First-principles data

Calculations on Ba2ZrTe2Se2 (space group No. 55) (temperature: 300) with Boltzmann equation in r2SCAN+rVV10 yield a κ_l,avg (300 K, phonon BTE, r2SCAN) of 2.01 W m-1 K-1, a κ_lat along the lowest-conductivity axis (T = 300 K, BTE, r²SCAN) of 1.64 W m-1 K-1, a highest-to-lowest directional ratio of lattice thermal conductivity κ_l at room temperature obtained by solving the BTE with r2SCAN force constants of 1.66, a r2SCAN Boltzmann-equation mean phonon linewidth relative to frequency at room temperature of 3.13 % and a wave-like tunneling fraction of the lattice thermal conductivity at room temperature from the Boltzmann transport equation with r2SCAN of 8.38 %.
Calculations on distorted-rutile NbO2 (space group No. 88) with r2SCAN+rVV10 yield a V/N of 11.7 Å^3/atom. In experiments on NbO2 (I41/a), the volume is 11.68 Å³/atom (diffraction).
With PBEsol, with HSE06's band energies, we obtain for BaZn2P2 (space group P-3m1) (carriers: electrons) an acoustic phonon contribution to electron resistivity (to the nearest 5%) of 10 % and an electron density-of-states effective mass (HSE06) of 2.11 m_0.
With r2SCAN+U, we obtain for Mn4Rh3O14 (space group No. 136) (remark: the magnetic order is undecided) a total magnetic moment per atom of 0.15 Bohr magnetons per atom.
With r2SCAN+U, we obtain for Cu2Zn3(AsO4)3 (space group No. 15) a shear modulus of 39 GPa and a Young's modulus (Y) of 106 GPa.
Calculations on K2InAlSn4 (space group No. 9) with r2SCAN+rVV10 yield a density ρ of 4.74 g/cc, a decomposition energy (negative if stable) of 5 meV per atom and a cohesion energy of 3.01 eV per atom.
Calculations on Li3P (space group No. 223) with r2SCAN+rVV10, at 300 K with vibrations yield a V(300 K) from r2SCAN with phonon contributions of 13.82 Å^3/atom. When Li3P (P63/mmc) is measured, the volume is 14.63 Å³/atom (167 K, diffraction).
With r2SCAN, we obtain for TaW2C2 (space group R-3m) a total magnetic moment per atom of 0.00 Bohr magnetons per atom.
With r2SCAN, we obtain for the (11-22) surface of Ta4WGa3C (space group P6322) a specific surface energy of 2.46 J/m2.
Calculations on NiGeO3 (space group R-3) with HSE06 yield a mean free path above which phonons carry half of the heat at room temperature (Boltzmann transport, HSE06) of 66.5 nm and a relative contribution of four-phonon processes to the scattering of heat-carrying modes at room temperature, from the Boltzmann transport equation with HSE06 of 3.3 %.
Calculations on Zr2AlC MAX phase (space group No. 194) (spin-orbit: if heavy) with phonons alone in r2SCAN, at 300 K yield a phonon-limited electrical resistivity at room temperature (r2SCAN, including any spin-orbit correction) of 23.47 μΩ cm and an electron λ_mfp (300 K, r2SCAN, any SOC correction applied) of 8.5 nm.
Calculations on the (101) surface of InSb3O6 (space group I-42m) with r2SCAN+rVV10 (remark: perhaps lowered by a distortion) yield a specific surface energy of 0.65 J/m2.